With DFT (PBEsol), we obtain for the (010) surface of WMo [Imma] (6.7 Å film) a mean nearest-neighbour distance of 2.658 angstrom, a film thickness t from the outermost nuclear positions of 4.297 angstrom and a smallest interatomic separation of 2.655 angstrom.
Calculations on Al4 As3 Sb1 [R3m, no. 160] with PET-MAD-S 1.6+D3(BJ) (machine-learned potential) yield a bulk elastic modulus of 65 GPa.
Calculations on a (111)-oriented surface of nickel silicide (Ni3Si) [Pm-3m, no. 221] (10.0 Å thick film) with RPBE yield a density of states within about 0.2 eV of the Fermi energy of 0.940 states/eV per atom.
With PBE+D3(BJ), we obtain for a Nb_Mo center in Mo1 S1 Se3 W1 [P3m1, no. 156] (1 out of 4) a cell parameter a of 3.264 angstrom, a c-axis lattice parameter of 12.52 angstrom, a mean distance between the dopant and its 6 nearest neighbours of 2.555 angstrom and a ΔV/V (per-atom volumes) of 0.494 %.
With MACE-MPA-0 (machine-learned potential), we obtain for L21 MgNi2Sn a cell volume per atom of 15 Å3/atom. In the lab, it shows a volume of 14.17 Å³/atom (diffraction).
Calculations on Al1 Ga3 In4 S4 Se4 [Pm, no. 6] with r2SCAN+D4 yield an effective mass of electrons of 0.18 m_0.
Calculations on Cl1 N1 Sr2 [R-3m, no. 166] (ε_biaxial = +1%, strain plane (0001)) with HSE06@PBE yield a computed largest gap near EF of 3.013 eV and a computed gap between the highest occupied and lowest unoccupied levels of 3.013 eV.
With DFT (PBE), we obtain for As1 K1 Na1 O6 Ta1 [F-43m, no. 216] a G_VRH of 127.0 GPa, a Hill Young's modulus EH of 308.5 GPa, a maximum zone-centre vibrational frequency of the computational cell of 857.3 cm^-1 and a mixing energy relative to Na2TaAsO6 and K2TaAsO6 in the R-3 structure of 9.639 meV per atom.